Calculated properties

PBE+D3 run on zinc-blende GaAs (F-43m), +1.5% shear strain between [110] and [001] (remark: without LO-TO splitting) finished: highest Γ-point phonon frequency = 265 cm⁻¹; vs experimental value: unstrained GaAs (F-43m): highest zone-centre phonon 267.5 cm⁻¹ (zone-centre TO phonon)
PBE+U run on cubic strontium titanium oxide, +0.8% strain applied along the [111] axis (remark: without LO-TO splitting) finished: highest Γ-point phonon frequency = 531 cm⁻¹; vs experimental value: unstrained SrTiO3 (cubic perovskite, Pm-3m): highest zone-centre phonon 546 cm⁻¹ (earlier experimental reports)
PET-OMat-S (machine-learned potential) run on chromium titanium niobium nitride CrTiNbN₃ (P3m1, #156) (remark: without LO-TO splitting) finished: highest Γ-point phonon frequency = 565 cm⁻¹
PBEsol run on In2SbCl (Pmn21), -1% uniaxial strain along [010] (remark: without LO-TO splitting) finished: highest Γ-point phonon frequency = 217 cm⁻¹
PET-OMat-S+D3(BJ) (machine-learned potential) run on InBAl₂As₄ (Pm, #6) (remark: without LO-TO splitting) finished: highest Γ-point phonon frequency = 564 cm⁻¹
PET-OMat-S (machine-learned potential) run on RuPdGeSi (Pmn2₁, #31) (remark: without LO-TO splitting) finished: highest Γ-point phonon frequency = 378 cm⁻¹
GFN1-xTB (tight binding) run on SnSi₂Ge₃ (I4̄m2, #119), (001) biaxial strain, ε = +0.75% (remark: without LO-TO splitting) finished: highest Γ-point phonon frequency = 336 cm⁻¹
PET-OMat-S (machine-learned potential) run on indium gallium aluminum antimonide InGaAlSb₃ (P3m1, #156), (0001) biaxial strain, ε = +1.5% (remark: without LO-TO splitting) finished: highest Γ-point phonon frequency = 297 cm⁻¹